Simulation summary

At the r2SCAN level, Y3Au3Ag3Al2Ga in Imm2 shows an average volume per atom of 19.6 Å³ per atom.
At the PBEsol level, Ag<sub>5</sub>La in F-43m, no. 216 (remark: doubtful) shows a polarization-averaged intraband plasma energy of 2.938 eV.
Measurements on unstrained Si3N4 (γ, spinel, Fd-3m) find a band gap of 5.05 eV (direct). According to sX-LDA, γ-Si3N4 in Fd-3m (+1% biaxial strain in the (111) plane) has a theoretical VBM–CBM gap of 4.33 eV.
According to PBEsol, BaCs<sub>2</sub>Cl<sub>2</sub>Br<sub>2</sub> in I4/mmm, no. 139 has an average volume per atom of 44.6 Å³ per atom.
At the WC level, GaRu<sub>2</sub>Hf<sub>3</sub> in P4/mmm, no. 123 shows a D(E) averaged from about 0.4 eV below to about 0.4 eV above E<sub>F</sub> of 0.635 states/eV per atom.
At the PBEsol level, Hg₃SSeTe in Imm2, no. 44 shows a bulk modulus K of 50 GPa.
At the LDA level, V<sub>5</sub>TaC<sub>3</sub> in R3, no. 146 (remark: doubtful: the average over energy may be far from the value at the Fermi level itself, and can even change the other way) shows a D(E) averaged from about 0.2 eV below to about 0.2 eV above E<sub>F</sub> of 0.464 states/eV per atom.
According to r2SCANh, ordered Si<sub>0.5</sub>Ge<sub>0.5</sub>O<sub>2</sub> in P1, no. 1 (+1% biaxial strain in the (100) plane) has a theoretical VBM–CBM gap of 6.10 eV.
At the r2SCAN level, KRbBr<sub>2</sub>F<sub>2</sub> in Cmcm, no. 63 (+1.5% biaxial strain in the (100) plane) shows an a-axis lattice constant of 5.533 Å, a cell length b of 19.81 Å, a unit-cell parameter c of 5.672 Å, a ρ of 3.445 g/cm3, an average nearest-neighbor distance ⟨d<sub>NN</sub>⟩ of 2.535 Å and a minimum first-shell distance around F of 2.478 Å.
At the PET-OMat-S (machine-learned potential) level, In<sub>4</sub>AsPSb<sub>2</sub> in Cm, no. 8 (remark: without LO-TO splitting) shows an ω<sub>max</sub>(Γ) of 281 cm⁻¹.
According to PET-MAD-S 1.6 (machine-learned potential), RbBa2TlI6 in R3 (remark: without LO-TO splitting) has an ω<sub>max</sub>(Γ) of 101 cm⁻¹.
At the r2SCAN level, AlLuB<sub>2</sub>O<sub>6</sub> in R-3, no. 148 shows an enthalpy of formation of -3.15 eV per atom.
According to PBEsol, GaIn<sub>5</sub>As<sub>6</sub> in P31m, no. 157 has an enthalpy of formation of -0.20 eV per atom.
According to PBEsol, AlLaSeS in Pm, no. 6 (+0.8% biaxial strain in the (001) plane) (remark: without LO-TO splitting) has an ω<sub>max</sub>(Γ) of 315 cm⁻¹.
At the PET-OMat-S (machine-learned potential) level, Cu<sub>2</sub>SiSeTe<sub>2</sub> in Cmc2<sub>1</sub>, no. 36 shows a lowest optical phonon frequency at Γ (imaginary shown as negative) of 36.04 cm⁻¹, a mean phonon thermal conductivity κ<sub>ph</sub> at a temperature of 300 K of 3.247 W/m·K and a directionally averaged lattice thermal conductivity at 300 K without isotope scattering of 3.294 W/m·K.
Experimentally, Au2CeSi2 (I4/mmm) has a volume of 18.89 Å³/atom (diffraction). At the PBEsol level, Au<sub>2</sub>CeSi<sub>2</sub> in I4/mmm, no. 139 shows an average volume per atom of 18.4 Å³ per atom.
At the MACE-MPA-0 (machine-learned potential) level, AlLa<sub>3</sub>O in P4/mmm, no. 123 shows an enthalpy of formation of -1.30 eV per atom.
At the MACE-MPA-0 (machine-learned potential) level, tetragonal scheelite VBiO<sub>4</sub> (+2% uniaxial strain along [001]) shows a strain energy of 1.850 meV per atom and a longitudinal stress in uniaxial tension (+) or compression (−) of 2.161 GPa.
At the PET-OMat-S (machine-learned potential) level, CuTaTi<sub>2</sub> in P4/mmm, no. 123 (remark: without LO-TO splitting) shows an ω<sub>max</sub>(Γ) of 236 cm⁻¹.
At the r2SCAN level, BaSrTiSe4 in P21/m shows a highest zone-center phonon frequency of the computed cell of 374.1 cm⁻¹.
At the SOGGA11 level, half-Heusler TiPtGe in F-43m (+2% uniaxial strain along [001], other dimensions held) shows a strain energy of 4.547 meV per atom and a longitudinal stress in uniaxial tension (+) or compression (−) of 4.324 GPa.
At the TASK level, SnRbCsBrCl<sub>3</sub>I<sub>2</sub> in C2, no. 5 (remark: doubtful) shows a m<sub>h</sub>* (harmonic average over directions) of 1.542 m_e.
According to PET-MAD-S 1.6 (machine-learned potential), In<sub>2</sub>AlB<sub>2</sub>As<sub>5</sub> in Cm, no. 8 has an isotropic shear modulus μ (Hill approximation) of 47.23 GPa, a modulus of elasticity (Hill average) of 118.0 GPa, a highest zone-center phonon frequency of the computed cell of 587.1 cm⁻¹, a mixing enthalpy with respect to Imm2 Al<sub>3</sub>B<sub>2</sub>As<sub>5</sub> and Imm2 In<sub>3</sub>B<sub>2</sub>As<sub>5</sub> of -0.349 meV per atom, a Poisson's ratio (Hill) of 0.249 and an estimated Vickers hardness (empirical correlation) of 7.132 GPa.
At the HSE06 level, infinite-layer CuSrO<sub>2</sub> (+0.8% biaxial strain in the (001) plane) shows a lowest optical phonon frequency at Γ (imaginary shown as negative) of 146.9 cm⁻¹.